transition-state theory on rev-vdW-DF2//r2SCAN+rVV10 gives the ligand transfer F* + In(CH3)3 → CH3* + InF(CH3)2, which hands CH3 to a top Zn atom (originally bonded to 4 F and 1 O) on fluorinated wurtzite ZnO(10-10), with 11.9 F per nm² (1.34 nm² cell) (remark: r2SCAN+rVV10 missed its lab check on barriers; a higher saddle may lie on the way; the barrier may be largely the molecule's release from another site; the products lie above the transition state; the surface is metastable, as it has a lower form) a log10 of the rate constant (s⁻¹) from the adsorbed state at 150 °C of 8.5, a log10 of the rate constant (s⁻¹) from the adsorbed state at 250 °C of 9.3 and a log10 of the rate constant (s⁻¹) from the adsorbed state at 350 °C of 9.9. r2SCAN+rVV10 predicts that RuO4 adsorbed on a full inhibitor layer of trimethylamine (bound by NMe3 → C3H8N* + ½ H2; 3.2 per nm²) on clean (0001) facet of Ru (1.57 nm² of surface per supercell) has a d$_{min}$(Ru_mol–Ru_surf) of 2.56 angstrom, a minimum O(molecule)–Ru(surface) distance of 1.91 angstrom, a height of the precursor's Ru relative to the undisturbed layer's topmost non-H atom of -0.8 angstrom and a Q$_{Bader}$(adsorbate) of -1.89 e. vdW-DF2 gives TaF$_5$ adsorbed on the clean Ir(111) surface (adsorbed without dissociation, 0.98/nm²) a shortest interfacial Ta-Ir bond, adsorbate Ta to substrate Ir of 3.33 angstrom. rev-vdW-DF2 gives fcc PdH (remark: has imaginary modes) an average volume per atom of 9 Å³/atom. In experiments on it, the volume is 8.12 Å³/atom (diffraction).